compound; space group; case; functional; result; experiment
Cu2NiAl; I4/mmm; -; DFT-PBEsol; incompressibility 169 GPa; -
trigonal Sc4Zr6C8SCl3(0001) slab; No. 164; slab: large; learned potential, on a structure that it relaxed and DFT didn't; "H adsorption energy from a machine-learned potential (geometry optimized with that potential, not DFT) -0.49 eV; OH adsorption energy from a machine learning potential (structure relaxed with that potential, not DFT) 1.16 eV; MLIP adsorption energy of H relative to that of OH (MLIP-relaxed structure, no DFT relaxation) -1.65 eV"; -
Ni2In2Ge; P-3m1; (01-12) surface, no spin; DFT-r2SCAN; E_surf 0.71 J/m^2; -
rhombohedral intermetallic Au2TlAl3; No. 166; -; DFT-r2SCAN; incompressibility 56 GPa; -
orthorhombic Sr2SnSe5 (strontium tin selenide); No. 18; -; r²SCAN+rVV10; mean atomic volume 27.0 Å^3/atom; volume 26.99 Å³/atom (293 K, diffraction)
BiCuS; P1; (010) surface; DFT-r2SCAN; E_surf 0.27 J/m^2; -
orthorhombic Cr2RhO6 (chromium rhodium oxide); No. 65; (391)-oriented surface; DFT-r2SCAN; electron work function 6.31 eV; -
tetragonal Cd2BeSiO4; No. 121; -; DFT-PBEsol; calculated band-gap energy 0.00 eV; -